Computed values

Formula & Symmetry & System & experiment & Method & Calculated band gap [eV] \\
\hline
trigonal Ti2BC & P-3m1, no. 164 & non-spin-polarized & - & r²SCAN & 0.00 \\
triclinic MoSb2O8 & P-1, no. 2 & - & - & HSE & 1.88 \\
Ag3VSe4 & P-43m & - & - & HSE & 1.57 \\
orthorhombic Ba3NaGe4 & Pmmn, no. 59 & - & - & r²SCAN & 0.00 \\
RaTe & Pm-3m & - & - & HSE & 1.81 \\
Mn2Fe2Rh5Hg3 & P4/mmm & - & - & r²SCAN & 0.00 \\
Mg2HfZrO6 & R3 & - & - & HSE & 6.50 \\
orthorhombic InBa2SbSe5 & Cmc21, no. 36 & - & band gap = 1.92 eV (powder) & HSE & 1.49 \\